Simulation summary

V₂TaNbO₈ in C2/m by LDA (remark: doubtful) → highest spin moment of any atom 1.438 μ_B
KTaO3 in Pm-3m, -4.5% uniaxial strain along [111] by PBEsol (remark: doubtful) → harmonic mean of the directional hole effective masses 1.493 m_0
arsenic triiodide (AsI₃) in R3̄, 1.5 GPa by r²SCAN → harmonic mean of the directional hole effective masses 0.831 m_0
MnCoTi₂O₆ in R3 by PBE (remark: not the ground state) → highest spin moment of any atom 3.912 μ_B
Sn2Ge2SSe7 in Cm, +3% uniaxial strain along [001] by PET-MAD-S 1.6+D3(BJ) (machine-learned potential) → volume 24.4 Å³/atom
In₄PAs₃ in Amm2 by PET-MAD-S 1.6 (machine-learned potential) → volume 27.7 Å³/atom
Li3SeS2 in P4/mmm, at 10 GPa by PBE → change in cell volume -14.32 %
Ba2RuTaO6 in P4/mmm by PBE → ΔE_f -2.46 eV/atom
rock-salt yttrium nitride in Fm3̄m by LDA → longitudinal wave speed c_L in a polycrystal 7.680 km/s, aggregate shear-wave velocity V_S 4.710 km/s, Debye temperature from elastic constants 642.7 K
SnPt₃SSe₇ in Pm by optB88-vdW → theoretical energy gap 0.00 eV
orthorhombic Cu2GeSe3 in Imm2 by LAK → DOS near E_F (about ±0.2 eV) 0.105 states/eV per atom
B6N5P in P-62m by HSE06@PBE → theoretical direct gap E_g,dir 1.871 eV
hexagonal lanthanum oxide, +1% strain applied along the [11̄00] axis by PET-MAD-S 1.6 (machine-learned potential) → volume 16.3 Å³/atom [experiment: unstrained La2O3 (Ia-3): volume 18.62 Å³/atom (diffraction)]
TaV₆N₇ in R3̄ by r²SCAN → ΔE_f -1.17 eV/atom
CdCu₂O₃ in P3m1, +1.6% (0001) biaxial strain by PBEsol → DOS near E_F (about ±0.4 eV) 0.782 states/eV per atom, degree of spin polarisation around E_F -11.63 %, highest spin moment of any atom 0.259 μ_B, strain energy 3.107 meV per atom, avg. in-plane stress (+ = tension) 2.639 GPa
Hg₂GeSe₄ in I4̄ by LDA → ΔE_f -0.25 eV/atom
Ba2PbP2 in Cmc21 by PBEsol (remark: doubtful: the gap is so narrow that the bands may be inverted) → harmonic mean of the directional hole effective masses 0.264 m_0
CuAu-ordered Ga2PAs in P-4m2, -0.5% uniaxial strain along [001] by PBE+D3(BJ) → volume 21.5 Å³/atom
palladium silicide (Pd₂Si) in P6₃/mmc by r²SCAN → DOS near E_F (about ±0.2 eV) 0.429 states/eV per atom
CoPtNi in Imm2, ε_biax = +2% in the (001) plane, all other strains zero by LDA → magnetization M 0.94 μ_B/atom
L12 LuGa₃, +4.5% strain applied along the [111] axis by WC → DOS near E_F (about ±0.2 eV) 0.388 states/eV per atom, avg. Fermi velocity v_F 7.564 10⁵ m/s
Pb₃ZrTi₂O₉ in P4mm, +1% (001) biaxial strain by HSE06 → theoretical energy gap 2.91 eV
YLaSi₂O₇ in C2 by MACE-MPA-0 (machine-learned potential) (remark: without LO-TO splitting) → ω_max(Γ) 982 cm^-1
BiSbTe₃, two-dimensional crystal by HSE06@PBE → theoretical energy gap 1.19 eV
Ta₂NbCo₉ in P3̄m1, +2% (101̄0) biaxial strain by PET-MAD-S 1.6 (machine-learned potential) → strain energy 13.61 meV per atom, avg. in-plane stress (+ = tension) 9.120 GPa
Pb3C2Ge in P3m1 by PBEsol → ΔE_f 1.13 eV/atom
rubidium hexachlorotitanate (Rb₂TiCl₆) in Fm3̄m, lattice parameters set to Rb₂ZrCl₆ values by PBE → theoretical energy gap 2.21 eV
MgGaAlSe₄ in I4̄, 1 GPa by r²SCAN (remark: without LO-TO splitting) → ω_max(Γ) 372 cm^-1
titanium tetrachloride (TiCl₄) in P2/c by r2SCAN+D3(BJ) → mass per unit volume 2.573 g/cc, mean NN distance 2.253 Å, cell length a 6.093 Å, cell parameter along the b axis 7.150 Å, cell length c 5.921 Å, angle β between the conventional lattice vectors a and c 108.4 degrees [experiment: TiCl4 (phase not stated): density 2.06 g/cm³ (194 K)]
Ni3In2Bi2 in C2/m by PBEsol → shortest bond length from Ni to its first coordination sphere 2.586 Å, first-shell Ni bond distance (max.) 2.826 Å
SnSSe, sheet, +1.2% biaxial strain in its plane by PBEsol → strain energy 2.892 meV per atom, mean in-plane 2D stress (positive = tensile) 0.974 N/m
Ga₂PBr in R3m by GLLB-SC → theoretical direct gap E_g,dir 2.394 eV